Calculated properties

Ca4Mn4Sn3Ge (I4mm) / HSE06 hybrid DFT (remark: not the ground state) / calculated band gap E$_{g}$: 0.0 eV
rhombohedral Na$_{2}$PbSnCl$_{6}$ (R3, no. 146) / HISS / calculated band gap E$_{g}$: 4.5 eV
monoclinic InAl$_{3}$N$_{3}$P (Pm, no. 6), biaxial ε$_{∥}$ = -1.5%, (001) plane / HSE06 hybrid DFT / calculated band gap E$_{g}$: 0.7 eV
tetragonal Ga$_{5}$NAs$_{4}$ (I$\bar{4}$m2, no. 119) / r2SCAN meta-GGA / calculated band gap E$_{g}$: 0.4 eV
Mg2PbGePAs3 (P1) / HSE06 hybrid DFT / calculated band gap E$_{g}$: 1.1 eV
rhombohedral ordered Ge$_{0.5}$Si$_{0.5}$C (R3m, no. 160), uniaxially strained by +1% along [0001] / r2SCAN meta-GGA / calculated band gap E$_{g}$: 0.5 eV
tetragonal HgI (I4/mmm, no. 139) / optB88-vdW / calculated band gap E$_{g}$: 1.4 eV; vs expt.: band gap = 2.37 eV (at 300 K, by optical absorption, on a single crystal)
monoclinic Na$_{2}$AcYTeS$_{3}$ (Pm, no. 6) / DFT (PBEsol) / calculated band gap E$_{g}$: 1.8 eV
tetragonal SrHg$_{2}$In$_{2}$ (I4/mmm, no. 139), at the lattice parameters of SrHg$_{2}$Al$_{2}$ / HSE12s / calculated band gap E$_{g}$: 0.0 eV
orthorhombic Ru$_{3}$PtAl$_{4}$ (Pmmm, no. 47) / HSE12s / calculated band gap E$_{g}$: 0.0 eV
orthorhombic NaLiPd$_{3}$O$_{4}$ (Imm2, no. 44) / HISS / calculated band gap E$_{g}$: 2.9 eV
tetragonal Li$_{2}$TlGaSe$_{4}$ (I$\bar{4}$, no. 82) / SOGGA / calculated band gap E$_{g}$: 1.3 eV